MgAg₂SiS₂Se₂ (space group #5)
functional: PBEsol
lowest optical phonon at the zone centre (negative if imaginary): 41.16 cm⁻¹

SrAuO2 (space group C2/m), -1.5% uniaxial strain along [010], other dimensions held
functional: mBJ
remark: doubtful
electron effective mass: 0.68 m_e

ytterbium dodecaboride (space group #225), constrained to the PuB₁₂ lattice
functional: PBEsol
computed band gap: 0.00 eV
experimental value: unstrained YbB12 (face-centered cubic, Fm-3m): band gap 0.02 eV (single crystal, Arrhenius fit of Hall resistivity)

CaVCrB₆ (space group #44), (001) plane strained biaxially by -1.6%
functional: PBEsol
density of states within about 0.2 eV of the Fermi level: 0.359 states/eV per atom
energy relative to the unstrained cell: 6.663 meV/atom
mean in-plane stress, positive in tension: -7.370 GPa

vacancy-ordered double perovskite cesium tellurium iodide
functional: DD-RSH-CAM
computed band gap: 2.45 eV
experimental value: optical gap 1.59 eV (UV-vis reflectance)

Cr4Zn2CN (space group P-3m1)
functional: r2SCAN
volume: 10.8 Å³/atom

C₆H₂B₂Cl₂O₄ (space group #2), external pressure of 2 GPa
functional: vdW-DF2
electron effective mass: 1.84 m_e

Li4SnSiS6 (space group P1), +4.5% uniaxial strain along [100]
functional: HSE06
longest distance from S to its first shell of neighbours: 2.616 Å
mean transverse strain: -1.252 %

Hf₅C₄P (space group #71)
functional: MACE-MPA-0 (machine-learned potential)
shear modulus (Hill average): 148.0 GPa
Young's modulus (Hill average): 361.1 GPa
Poisson's ratio (Hill average): 0.220
longitudinal speed of sound in a polycrystal: 5.879 km/s
transverse speed of sound in a polycrystal: 3.523 km/s
elastic Debye temperature: 487.0 K

LuCuSSe (space group C2/m)
functional: r2SCAN
electron effective mass: 0.94 m_e

SnC₉Si₂ (space group #115), uniaxial strain ε = +3.6% along [110]
functional: AM05
density of states within about 0.4 eV of the Fermi level: 0.048 states/eV per atom

C₄H₄N₂O₃ (space group #2)
functional: r2SCAN+D4
electron effective mass: 2.44 m_e

ScV2Ga4 (space group I4/mmm)
functional: r2SCAN+rVV10
computed band gap: 0.00 eV

VAu3 (space group Pm-3m), on the lattice of VPt3
functional: LDA
bulk modulus: 339 GPa

MnIr3Pd (space group Imm2), on the lattice of MnCo3Pd
functional: HSE06
remark: doubtful: it relaxed to a cell whose proportions differ from the given one's by over 8%
density of states within about 0.2 eV of the Fermi level: 0.819 states/eV per atom

ordered Mg₀.₂Cd₀.₈Te (space group #160)
functional: SevenNet-l3i5+D3(BJ) (machine-learned potential)
formation energy: -0.45 eV/atom

C₈H₂₀AuF₆N₄P (space group #12), external pressure of 2 GPa
functional: HSE06+D3
remark: doubtful
electron effective mass: 1.62 m_e

CrSnS₂ (space group #166), ↑↑ spin arrangement
functional: PBEsol
density of states within about 0.4 eV of the Fermi level: 0.508 states/eV per atom
spin polarisation near the Fermi level: 70.34 %
largest spin moment on one atom: 2.492 μB

Ba₂PdS (space group #227)
functional: PBEsol
formation energy: -1.19 eV/atom

Y₂AsTe (space group #166)
functional: r2SCAN
remark: doubtful
density of states within about 0.2 eV of the Fermi level: 0.373 states/eV per atom
mean Fermi velocity: 6.140 10⁵ m/s

Nb₂PtAl₃ (space group #166)
functional: HSE06
lowest optical phonon at the zone centre (negative if imaginary): 97.85 cm⁻¹

MnAg₃ (space group #221), constrained to the MnPt₃ lattice
functional: r2SCAN
density of states within about 0.2 eV of the Fermi level: 0.409 states/eV per atom
mean Fermi velocity: 7.814 10⁵ m/s
spin polarisation near the Fermi level: -37.17 %
shear modulus (Hill average): 48.77 GPa
Young's modulus (Hill average): 135.1 GPa
elastic constant C11: 221.4 GPa

C₁₈H₁₅ClF₃NO (space group #1)
functional: r2SCAN+D3(BJ)
electron effective mass: 1.96 m_e

LiIn₂GaI₄ (space group #10)
functional: HSE06
computed smallest direct gap: 1.315 eV